Simulation summary

strontium hafnium oxide (Sr2Hf3O8) (space group C2/m, No. 12) / HSE / magnetic moment: 0.0 μB/atom
1T-CrTe2 / r2SCAN+rVV10 (remark: the magnetic order is undecided) / magnetic moment: 0.9 μB/atom [observed: saturation moment per atom = 0.7 μB (magnetisation)]
Mg2In2Te2Se3 (space group P-3m1) / r2SCAN+rVV10 / magnetic moment: 0.0 μB/atom
K2GeTe3 (space group C2/m, No. 12) / r²SCAN / magnetic moment: 0.0 μB/atom
Cu2TeSe3 (space group Cc, No. 9) / HSE06+D3 / magnetic moment: 0.0 μB/atom
HgZn3S4 (space group I-42m) / r2SCAN+rVV10 / magnetic moment: 0.0 μB/atom
HoBiS3 (space group Pnma) / r2SCAN+rVV10 (remark: 4f moments left out) / magnetic moment: 0.0 μB/atom
Nb-Co-Ga compound Nb2CoGa3 (space group P6_3/mmc, No. 194) / r²SCAN / magnetic moment: 0.0 μB/atom